Computed values

cubic HfPtSi (space group F-43m); PBEsol; conduction-band effective mass 1.05 mₑ
L12 scandium trialuminide, (110) in-plane biaxial strain of -3%; r2SCAN; mean atomic volume 16.3 Å³ per atom
Sn (space group P63/mmc); LDA; mean atomic volume 33.6 Å³ per atom [experiment: Sn (I41/amd): volume 27.05 Å³/atom (diffraction)]
cubic AsB3N4 (space group P-43m); PBEsol; mass per unit volume 4.443 g/cm^3; average nearest-neighbor distance ⟨dNN⟩ 1.680 Å; a 3.938 Å; average As-site bond length (4 nearest neighbors) 1.926 Å